Computed values

Calculations on CoAgAl6 (P-6m2) with MACE-MPA-0 (machine-learned potential) yield a ΔEf of -0.05 eV atom⁻¹. With r2SCAN, we obtain for Ag3AlGa2S6 (P31m) (P31m order with 67% unlike pairs) an onset energy of strong light absorption (abs. coeff. 10/μm) of 2.462 eV, a reflectance R at λ = 589 nm of 29.00 %, a n at 589 nm of 3.313, a k at 589 nm of 0.246, a n at 193 nm of 2.439 and a k at 193 nm of 1.756. Calculations on tetragonal K2SCl4Br2 (I4/mmm) with r2SCAN yield a cell volume per atom of 27.3 Å³/atom. With PBEsol, we obtain for rhombohedral Sc2MnGeO6 (R3) a cell volume per atom of 11.0 Å³/atom. Calculations on cubic KMnCl3 with r2SCAN (remark: doubtful) yield a me* of 3.07 m0. Calculations on trigonal Hf3ZrBi2As2 (P3m1) with PBEsol (remark: without LO-TO splitting) yield a maximum zone-center phonon frequency (no LO-TO splitting) of 261 cm⁻¹. With LDA, we obtain for rhombohedral Sc2InGa2N5 (R3m) a calculated direct band gap of 1.116 eV. Calculations on tetragonal SnHfSe4 (P-42c) with SevenNet-l3i5 (machine-learned potential) yield a cell volume per atom of 33.9 Å³/atom. With HSE06, we obtain for rhombohedral Ga3Al5P7As (R3m) (biaxially strained by +0.75% in the (0001) plane) a cell volume per atom of 20.9 Å³/atom. With PBEsol, we obtain for monoclinic Ba2CN2Cl2 (C2/m) a ρ of 3.815 g/cc, a mean nearest-neighbour distance of 2.206 Å, a lattice parameter a of 9.919 Å, a unit-cell edge length b of 4.524 Å, a cell parameter along the c axis of 7.543 Å and a conventional unit cell angle β of 97.40 deg. With r2SCAN, we obtain for wurtzite InSb (P6_3mc) a ρ of 5.574 g/cc, a mean nearest-neighbour distance of 2.837 Å, a lattice parameter a of 4.624 Å, a cell parameter along the c axis of 7.612 Å and an average distance from the In site to its 4 nearest neighbors of 2.839 Å. Experiment gives InSb (P63mc) a = 4.571, c = 7.522 Å (nanostructure, X-ray diffraction). Experiment gives InSb (cubic, F-43m) a density of 5.775 g/cm³ (300 K). Calculations on orthorhombic Li8SnGeO8 (Amm2) (shear strain of +4.5% between the [010] and [001] directions) with PBEsol+D3(BJ) yield a calculated E_gap of 3.24 eV.